Calculated properties

Compound	Space group	Case	Method	Result	experiment
rocksalt sodium fluoride	Fm-3m	-	DFT-LDA	B0 62 GPa	bulk modulus = 46.5 GPa (rocksalt, 293 K)
Al1 Cd1 In1 O4	R3m	-	DFT (PBEsol)	lowest Γ-point phonon frequency excluding acoustic modes (imaginary reported as negative) 68.09 cm⁻¹; in-plane (⊥ c) lattice thermal conductivity at 300 K 13.68 W/m-K	-
B6 Hf2 Mg1	R-3m	-	DFT (PBEsol)	density of states within about 0.4 eV of the Fermi energy 0.227 states/eV per atom; Hill-averaged shear modulus GH 212.2 GPa; E_Hill 484.7 GPa; largest normal-mode wavenumber at the simulation cell's Brillouin-zone center 822.5 cm⁻¹; enthalpy of mixing ΔH_mix from the P6/mmm end members MgB2 and HfB2 61.45 meV/atom; Poisson's ratio (Hill) 0.142	-
aluminium	Fm-3m	(111) in-plane biaxial strain of +1.6%, no out-of-plane cell relaxation	DFT (PBEsol)	mean NN distance 2.854 angstrom; min. Al–1NN distance 2.854 angstrom; longest Al–neighbour distance in the first coordination sphere 2.884 angstrom	-
Al1 Nb1 Ru2	P4/mmm	-	PET-OMAD-S (machine-learned potential)	B0 222 GPa	-
lonsdaleite elemental silicon	-	(0001)-plane biaxial strain: +1%	SCC-DFTB (tight binding)	atomic volume 20.7 Å^3/atom	unstrained Si (Fd-3m): volume = 20.02 Å³/atom (diffraction)
sphalerite-type cadmium(II) selenide	-	-	DFT (PBEsol)	atomic volume 28.2 Å^3/atom	CdSe (P63mc): volume = 28.05 Å³/atom (diffraction)
ordered InSb0.25P0.75	P-43m	-	DFT (PBEsol)	B0 58 GPa	-
B1 In1 P2	P3m1	-	r2SCAN meta-GGA	atomic volume 18.1 Å^3/atom	-
Li2O	Fm-3m	-	DFT-LDA	atomic volume 7.9 Å^3/atom	volume = 8.22 Å³/atom (diffraction)
beryllium	P6_3/mmc	-1.2% [0001] uniaxial strain	DFT (PBEsol)	atomic volume 7.7 Å^3/atom	unstrained Be (P63/mmc): volume = 8.11 Å³/atom (diffraction)
C1 N2 Nb1 Ti2	I4/mmm	-	DFT (PBEsol)	volumetric mass density 6.370 g/cm^3; mean NN distance 2.112 angstrom; lattice parameter a 3.046 angstrom; cell parameter along the c axis 12.85 angstrom; avg. NN distance at the Nb site (6 neighbors) 2.166 angstrom	-